First-principles data

InAl2SbAs2 (space group I-4m2, #119) was studied in DFT-PBE, where its E_form equals -0.28 eV/atom.
zinc-blende magnesium selenide was studied in DFT-PBEsol, where its volume equals 26.2 Å^3/atom.
Within DFT (r2SCAN), Zr2HfC3 (space group P-3m1) (on the lattice of Zr2TiC3) (remark: doubtful) is found to have an intraband plasma energy for polarisation parallel to the basal plane of 3.342 eV.
ordered NaMg0.25Zn0.75As (space group I-42m, #121) was studied in PET-OMAD-S (machine-learned potential), where its modulus of rigidity (Hill average) equals 21.72 GPa, its Hill-averaged Young's modulus equals 54.48 GPa, its maximum zone-centre vibrational frequency of the computational cell equals 292.5 1/cm, its excess enthalpy over a mechanical mixture of P4/nmm NaMgAs and P4/nmm NaZnAs equals -0.960 meV atom⁻¹, its Poisson's ratio from the Hill-averaged bulk and shear moduli equals 0.254 and its speed of sound (longitudinal, polycrystalline) equals 4.005 km/s.
HfNbN2 (hafnium niobium nitride) (space group P-6m2, #187) (fixed HfWN2 cell) was studied in DFT-PBEsol, where its avg. NN distance r_NN equals 2.215 angstrom and its average distance from the Nb site to its 6 nearest neighbors equals 2.199 angstrom.
Experimentally, unstrained SrS (Fm-3m) has a volume of 27.26 Å³/atom (diffraction). Within DFT (r2SCAN), rock-salt SrS (space group Fm-3m) (-1.5% biaxial strain in the (001) plane) is found to have a volume of 26.9 Å^3/atom.
Experimentally, Ge (Fd-3m) at ambient pressure has a volume of 22.64 Å³/atom (298 K, diffraction). diamond-cubic germanium (at 0.5 GPa) was studied in DFT (r2SCAN), where its volume equals 22.8 Å^3/atom.
Experimentally, BN (hexagonal (α-BN), P63/mmc) has a thermal conductivity of 2.9 W/(m K) (along c). Experimentally, BN (hexagonal, P63/mmc) has a thermal conductivity of 585 W/(m K) (in the basal plane, bulk, boron-10 isotopically enriched). Experimentally, BN (phase not stated) has a thermal conductivity of 60 W/(m K) (ceramic, 298 to 373 K). w-boron nitride (space group P63mc, #186) was studied in DFT-PBEsol, where its lowest zone-center optical phonon frequency (negative if imaginary) equals 468.6 1/cm, its average lattice thermal conductivity at room temperature equals 699.3 W/mK, its in-plane (⊥ c) lattice thermal conductivity at room temperature equals 718.2 W/mK, its phonon thermal conductivity along the c-axis at room temperature equals 661.5 W/mK and its isotopically pure lattice thermal conductivity κ_pure at room temperature, averaged over x, y and z equals 1297 W/mK.
In experiments on RbI (Fm-3m), the shear modulus is 5 GPa, the Young's modulus is 13.04 GPa (NaCl structure, polycrystal, 298 K, Voigt-Reuss-Hill average of single-crystal constants, from single-crystal elastic constants), the C11 is 25.6 GPa (rock-salt, single crystal, 300 K), the C12 is 3.7 GPa (295 K) and the C44 is 2.79 GPa (cubic, single crystal, 260 K). Within PET-OMAD-S (machine-learned potential), NaCl-type rubidium iodide is found to have a modulus of rigidity (Hill average) of 4.97 GPa, a Hill-averaged Young's modulus of 12.95 GPa, a C11 of 25.89 GPa, a C12 of 3.56 GPa, a C44 of 2.68 GPa and a maximum zone-centre vibrational frequency of the computational cell of 73.49 1/cm.
ZrWAlC (space group P63mc) was studied in MACE-MPA-0 (machine-learned potential), where its bulk modulus K equals 154 GPa.
Within SevenNet-l3i5 (machine-learned potential), Sn2ZnO3 (tin zinc oxide) (space group P-3m1, #164) is found to have a lowest zone-center optical phonon frequency (negative if imaginary) of -114.9 1/cm.
L1₁-ordered PtCu (+4.5% strain applied along the [0001] axis) was studied in DFT-PBEsol, where its Fermi velocity averaged over the Fermi surface equals 7.984 10⁵ m/s, its polarization-averaged intraband plasma energy equals 7.209 eV, its intraband plasma energy for polarisation parallel to the basal plane equals 7.864 eV, its free-carrier plasma energy in the c direction equals 5.677 eV, its bulk resistivity × MFP, directional mean equals 7.950 10⁻¹⁶ Ω m² and its resistivity–mean free path product in the basal plane equals 6.913 10⁻¹⁶ Ω m².
ordered Ba0.75Sr0.25F2 (space group Pm-3m, #221) was studied in DFT-PBEsol, where its m_h* (harmonic average over directions) equals 3.148 m₀, its modulus of rigidity (Hill average) equals 27.63 GPa, its Hill-averaged Young's modulus equals 72.59 GPa, its maximum zone-centre vibrational frequency of the computational cell equals 330.3 1/cm, its excess enthalpy over a mechanical mixture of Fm-3m SrF2 and Fm-3m BaF2 equals 9.389 meV atom⁻¹ and its Poisson's ratio from the Hill-averaged bulk and shear moduli equals 0.314.
Within DFT-PBEsol, Ca4S3O (space group Pm-3m) is found to have an E_form of -2.26 eV/atom.
Na3As-type lithium phosphide (+2% biaxial strain in (0001), no Poisson relaxation) was studied in GW (G₀W₀@PBE), where its calculated smallest direct gap equals 2.979 eV.
In experiments on Nb (Im-3m), the volume is 18.07 Å³/atom (diffraction). body-centered cubic niobium was studied in DFT-PBE, where its volume equals 18.2 Å^3/atom.